Calculated properties

Calculations on MnHfN₂ (P3m1) (on the lattice of ZnHfN2) with SevenNet-0 (machine-learned potential) (remark: without LO-TO splitting) yield an ω_max(Γ) of 541 cm-1.
Calculations on NO2 (P-1) (at 4 GPa) with LDA (remark: without LO-TO splitting) yield an ω_max(Γ) of 1785 cm-1. When NO2 (Im-3) at ambient pressure is measured, the highest zone-centre phonon is 1724 cm⁻¹ (Raman).
With PBEsol+D3(BJ), we obtain for BaRaCaSeO₆ (F4̄3m) (on the lattice of BaRaCaTeO6) (remark: without LO-TO splitting) an ω_max(Γ) of 648 cm-1.
With PBEsol, we obtain for K₂TeBr₃Cl₃ (Cm) (remark: without LO-TO splitting) an ω_max(Γ) of 257 cm-1.